Formula	Space group	Case	Theory	Remark	Result	experiment
ZrRuFeSn	F-43m, cubic	-	r2SCAN	-	lattice constant a 6.333 Å; density 9.592 g/cm3; mean nearest-neighbour distance 2.742 Å; min. internuclear distance 2.742 Å	-
BiAlO3	P4mm	Hg substituting for Al, 1 in 8	r2SCAN	-	lattice constant a 3.642 Å; c-axis length 4.680 Å; average distance from the dopant site to its 5 nearest neighbors 2.245 Å; atomic volume change ΔΩ/Ω0 5.125 %	-
sylvanite (AuAgTe4)	-	-	r2SCAN	-	lattice constant a 9.006 Å; cell length b 4.605 Å; c-axis length 10.24 Å; conventional-cell β 123.9 deg	b = 4.478 Å (X-ray structure refinement, on the paper's own axes)
Co3Pd3Ni	R3m, rhombohedral	-	PBEsol	-	lattice constant a 2.618 Å; c-axis length 43.91 Å; density 10.61 g/cm3; mean nearest-neighbour distance 2.526 Å; min. internuclear distance 2.434 Å	-
In5AlAs3Sb3	Pm, monoclinic	-	r2SCAN	-	lattice constant a 7.677 Å; cell length b 4.423 Å; c-axis length 10.86 Å	-
CuInO3	R3m	-	r2SCAN	-	lattice constant a 3.402 Å; c-axis length 16.85 Å	-
Sr2MgGa3Sn4	P-4m2, tetragonal	-	r2SCAN	-	lattice constant a 4.979 Å; c-axis length 10.81 Å	-
TiSn3SSe7	P3m1, trigonal	Sc(Ti), 1 out of 4	r²SCAN+rVV10	-	lattice constant a 3.763 Å; c-axis length 24.44 Å; average distance from the dopant site to its 6 nearest neighbors 2.689 Å; atomic volume change ΔΩ/Ω0 0.181 %	-
In3NAsSb	Cm, monoclinic	-	r2SCAN	-	lattice constant a 13.85 Å; cell length b 4.124 Å; c-axis length 5.836 Å	-
TaMo3Se6Te2	P1	-	r²SCAN+D3(BJ)	-	lattice constant a 3.397 Å; cell length b 5.886 Å; c-axis length 13.67 Å	-
Ru4Ir4Co	I4/mmm, tetragonal	-	r2SCAN	-	lattice constant a 8.029 Å; c-axis length 3.765 Å	-
Au3In4	I-43d, cubic	Cu(Au), 1 out of 12	r2SCAN	-	lattice constant a 8.439 Å; average distance from the dopant site to its 8 nearest neighbors 2.847 Å; atomic volume change ΔΩ/Ω0 -1.000 %	-
ordered In0.5Ga0.5As0.5Sb0.5	P3m1, trigonal	Pb(In), 1 out of 9	r2SCAN	-	lattice constant a 4.334 Å; c-axis length 7.138 Å; average distance from the dopant site to its 4 nearest neighbors 2.839 Å; atomic volume change ΔΩ/Ω0 1.221 %	-
Sc4Ni2GaGe4	C2/m, monoclinic	-	PBEsol	-	lattice constant a 14.42 Å; cell length b 3.971 Å; c-axis length 6.594 Å; density 6.072 g/cm3; mean nearest-neighbour distance 2.517 Å; conventional-cell β 107.7 deg	-
ordered GeSb2S1.5Te2.5	Cm, monoclinic	In(Ge) (site 2 of 2), 1 out of 6	r²SCAN+rVV10	-	lattice constant a 7.172 Å; cell length b 4.145 Å; c-axis length 26.76 Å; average distance from the dopant site to its 6 nearest neighbors 2.887 Å; atomic volume change ΔΩ/Ω0 1.060 %	-
Ni2SiO4	Fd-3m	Mg substituting for Ni, 1 in 8	r2SCAN	-	lattice constant a 8.043 Å; average distance from the dopant site to its 6 nearest neighbors 2.059 Å; atomic volume change ΔΩ/Ω0 0.051 %	-
beta-BeO	-	Fe(Be), 1 out of 16	r2SCAN	-	lattice constant a 4.671 Å; c-axis length 2.736 Å; average distance from the dopant site to its 4 nearest neighbors 1.931 Å; atomic volume change ΔΩ/Ω0 4.474 %	-
delafossite AgAlO2	R-3m, rhombohedral	Sn(Al), 1 out of 7	r2SCAN	-	lattice constant a 2.919 Å; c-axis length 18.88 Å; average distance from the dopant site to its 6 nearest neighbors 2.055 Å; atomic volume change ΔΩ/Ω0 5.468 %	-
Ag2InBSe4	I-4, tetragonal	-	r2SCAN	-	lattice constant a 5.924 Å; c-axis length 10.70 Å; density 5.813 g/cm3; mean nearest-neighbour distance 2.292 Å; avg. distance from Ag to its 4 NNs 2.666 Å	-
Ni5SnGe	P4/mmm, tetragonal	As(Ge), 1 out of 4	r2SCAN	-	lattice constant a 3.730 Å; c-axis length 6.423 Å; average distance from the dopant site to its 8 nearest neighbors 2.319 Å; atomic volume change ΔΩ/Ω0 0.003 %	-
La3Co2Sn7	P2/m, monoclinic	-	r2SCAN	-	lattice constant a 4.605 Å; cell length b 4.633 Å; c-axis length 14.05 Å	-
LiNbO3-type ZnTiO3	R3c	Be substituting for Zn, 1 in 8	r2SCAN	-	lattice constant a 5.040 Å; c-axis length 13.81 Å; average distance from the dopant site to its 6 nearest neighbors 2.203 Å; atomic volume change ΔΩ/Ω0 -1.284 %	-
Mg2RuAl	Cmcm	-	r2SCAN	-	lattice constant a 4.325 Å; cell length b 7.495 Å; c-axis length 8.622 Å; density 4.198 g/cm3; mean nearest-neighbour distance 2.668 Å; avg. distance from Al to its 3 NNs 2.498 Å	-
ordered Ba0.5Sr0.5Au3Ga2	P6/mmm, hexagonal	-	r2SCAN	doubtful: the k-mesh, or the interpolation on it, may be too coarse	lattice constant a 5.977 Å; c-axis length 8.202 Å; avg. distance from Sr to its 18 NNs 3.558 Å; avg. distance from Ba to its 18 NNs 3.574 Å	-
CoPtPdCu	P4mm, tetragonal	Ga(Cu), 1 out of 8	r2SCAN	-	lattice constant a 2.730 Å; c-axis length 7.168 Å; average distance from the dopant site to its 12 nearest neighbors 2.685 Å; atomic volume change ΔΩ/Ω0 0.484 %	-
Hf4ZrRh	P4/mmm	Y substituting for Hf (12-fold site), 25% Y	r2SCAN	-	lattice constant a 3.253 Å; c-axis length 12.52 Å; average distance from the dopant site to its 12 nearest neighbors 3.375 Å; atomic volume change ΔΩ/Ω0 7.096 %	-
Ca3Pt8In	Cm, monoclinic	Sc(Ca) (next to 4 Ca and 12 Pt), 1 out of 9	r2SCAN	-	lattice constant a 9.316 Å; cell length b 5.379 Å; c-axis length 9.325 Å; average distance from the dopant site to its 16 nearest neighbors 3.166 Å; atomic volume change ΔΩ/Ω0 -0.547 %	-
BaCu2Ge	C2/m, monoclinic	-	r2SCAN	-	lattice constant a 7.358 Å; cell length b 4.247 Å; c-axis length 6.150 Å; density 6.352 g/cm3; mean nearest-neighbour distance 2.650 Å; avg. distance from Ge to its 6 NNs 2.477 Å	-
T′-La4Ni3O8	-	S(Ni) (site 2 of 2), 1 out of 6	PBEsol	-	lattice constant a 3.923 Å; c-axis length 26.02 Å; average distance from the dopant site to its 4 nearest neighbors 2.003 Å; atomic volume change ΔΩ/Ω0 1.216 %	-
ordered Sc0.4In0.4Ga0.2N	Immm, orthorhombic	-	HSE06	-	lattice constant a 3.170 Å; cell length b 4.548 Å; c-axis length 15.87 Å; density 6.668 g/cm3; mean nearest-neighbour distance 2.209 Å; min. internuclear distance 2.144 Å	-
BaGa	I4/mmm	Sn substituting for Ga, 6.25% Sn	r2SCAN	-	lattice constant a 7.481 Å; c-axis length 9.342 Å; average distance from the dopant site to its 2 nearest neighbors 2.822 Å; atomic volume change ΔΩ/Ω0 1.613 %	-
RaHN	I4mm	C substituting for N, 1 in 8	r2SCAN	-	lattice constant a 4.202 Å; c-axis length 6.610 Å; avg. dopant–NN distance 1.134 Å; atomic volume change ΔΩ/Ω0 1.251 %	-